First-principles data

trigonal Sc₂SbI₂ (P3̄m1) / DFT-r2SCAN / mass per unit volume: 4.89 g/cm³ / energy relative to the most stable decomposition products: -27 meV atom⁻¹ / cohesive energy Ec: 3.91 eV/atom / electronic density of states at the Fermi level N(EF): 0.39 per eV per atom
α-germanium monosulfide, carriers: electrons, per-atom: 0.1 / DFT-r2SCAN / r2SCAN superconducting transition temperature at a doping of 0.1 electrons per atom: 15.7 K / anisotropic Tc at a doping of 0.1 electrons per atom (r2SCAN): 16.0 K / EPC constant λ at an n-type doping level of 0.1 electrons/atom (r2SCAN): 1.47 / logarithmic average phonon frequency ω_log at a doping of 0.1 electrons per atom in r2SCAN: 10.8 meV
monoclinic ordered In₀.₂Al₀.₈N (P2₁), (102̄)-oriented surface / r²SCAN+rVV10 / surface energy γ: 2.44 J m⁻²
NaLi7Mg4Cd4Bi8 (Cm) / r²SCAN+rVV10 / incompressibility: 36 GPa
orthorhombic Ba₆Ag₂Zn (Fmmm) / DFT-r2SCAN / r2SCAN λ⟨ω²⟩ with spin-orbit correction where applied: 21 meV² / r2SCAN logarithmically averaged phonon energy ħω_log, with the spin-orbit coupling correction if any: 6.3 meV
tetragonal ordered MgHg₀.₂₅Cd₀.₇₅ZnAs₂ (I4₁) / DFT-r2SCAN / shear modulus μ: 25 GPa / elastic modulus: 65 GPa
monoclinic CaDy₃CrMn₃B₁₆ (Pm) / DFT-r2SCAN (remark: 4f moments left out) / maximum local moment m_max: 2.23 μ_B / lowest energy among non-FM spin configurations, referenced to FM: -64 meV per magnetic atom
orthorhombic Li₂AcAlS₄ (Ama2) / DFT-r2SCAN / net magnetization: 0.00 μB per atom
monoclinic Be₃SeS₂ (Cc) / Boltzmann equation in r²SCAN / ratio of largest to smallest principal lattice thermal conductivity at 300 K from the phonon Boltzmann equation at the r²SCAN level: 1.14 / lattice thermal conductivity along the least conductive direction at 300 K (BTE, r2SCAN): 49.75 W m⁻¹ K⁻¹ / ⟨Γ/ω⟩ (phonon BTE, r2SCAN, 300 K): 0.31 % / Tr(κL)/3 (r2SCAN, T = 300 K): 53.7 W m⁻¹ K⁻¹
Ti4CP3 (P63/mmc) / DFT-PBEsol / heat of formation: -1.12 eV/atom
tetragonal KCo₂Sb₂ (I4/mmm) / DFT-r2SCAN / mass per unit volume: 5.50 g/cm³ / energy relative to the most stable decomposition products: 166 meV atom⁻¹ / cohesive energy Ec: 3.18 eV/atom / electronic density of states at the Fermi level N(EF): 0.38 per eV per atom
PbTa2O6 (P4/mmm) / G₀W₀@r²SCAN / G₀W₀ conduction-band complexity factor: 2.7 / smallest principal electron effective mass (G₀W₀): 0.32 m0 / electron effective mass m* from one-shot GW along the axis of largest mass: 14.7 m0 / assured G₀W₀ conduction-band complexity factor: 2.7 / assured electron density-of-states effective mass (G0W0): 0.92 m0
trigonal copper(I) telluride (P3̄m1) / r²SCAN+rVV10 / net magnetization: 0.00 μB per atom
tetragonal tin monosulfide (P4/nmm) / HSE06 with spin-orbit coupling / computed band gap: 0.53 eV [expt.: SnS (phase not stated): band gap 1.11 eV (single crystal, 77 K, indirect, infrared transmission)]
trigonal Lu₃C₂ (P3̄m1) / r²SCAN+D4 / mass per unit volume: 9.97 g/cm³ / energy relative to the most stable decomposition products: -1 meV atom⁻¹ / electronic density of states at the Fermi level N(EF): 0.20 per eV per atom
tetragonal BeZnSn₂As₄ (I4̄) / DFT-r2SCAN / lattice thermal conductivity along the most conductive direction at 300 K (BTE, r2SCAN): 19.27 W m⁻¹ K⁻¹
Sr3Ti2O6 (Imm2) / DFT-r2SCAN / shear modulus μ: 79 GPa / elastic modulus: 198 GPa
rhombohedral Pb₄GeTe₅ (R3m) / DFT-r2SCAN / computed band gap: 1.04 eV
triclinic YTiO₃ (P1̄) / r²SCAN+U / computed minimum direct energy gap: 1.72 eV [expt.: YTiO3 (Pnma): band gap 0.6 eV (single crystal, 4 K, absorption onset)]
cubic MgIr₂Se₄ (Fd3̄m) / DFT-HSE06 / computed band gap: 1.84 eV
orthorhombic lanthanum tantalate (Pbca) / r²SCANh (remark: without LO-TO splitting) / highest-frequency Γ mode without LO–TO splitting: 928 cm-1 [expt.: LaTaO4 (P21/c): highest zone-centre phonon 832 cm⁻¹ (polycrystal, 97.5% dense, infrared reflectivity fit)]
GaAl3Sb4 (P-43m) / r²SCAN+rVV10 / computed band gap: 0.76 eV
rhombohedral TiVO₃ (R3c) / r²SCAN+U / mass per unit volume: 4.69 g/cm³ / energy relative to the most stable decomposition products: 16 meV atom⁻¹
trigonal Cs₂Se₆O₁₂(SeO₄) (P3) / DFT-r2SCAN / net magnetization: 0.00 μB per atom
trigonal Ba₃Sc₂IrO₉ (P3̄m1) / r²SCAN, with HSE06's ε∞ / ε(0): 27.4
ThCoSb (F-43m), temperature: 900, bands: hse06, carriers: holes, doping: 19 / strained cells' levels (r²SCAN, without spin-orbit coupling) / deformation potential E_def of the valence band: 1.5 eV
rhombohedral antimony selenide / DFT-HSE06 / computed minimum direct energy gap: 0.32 eV [expt.: Sb2Se3 (phase not stated): smallest direct gap 1.17 eV (polycrystal, stoichiometric)]
orthorhombic Sc₂Ti₃N₄ (Immm), spin-orbit: if heavy / DFT-r2SCAN / electrical resistivity of a square nanowire 8 nm wide at 300 K (r2SCAN, with any SOC correction): 37.7 μΩ cm
tetragonal Li₂PbSiTe₄ (I4̄2m) / HSE06+D3 / net magnetization: 0.00 μB per atom
orthorhombic magnesium selenate (Imma) / r²SCAN, without spin-orbit coupling, averaged at 300 K, over all directions / direction-averaged hole mass: 3.26 m0
rhombohedral Zr₃B₄C (R3̄m) / DFT-PBEsol / volume: 10.8 A^3/atom
LiBO2 (C2/m) / DFT-r2SCAN / volume: 9.7 A^3/atom [expt.: LiBO2 (P21/c): volume 9.26 Å³/atom (diffraction)]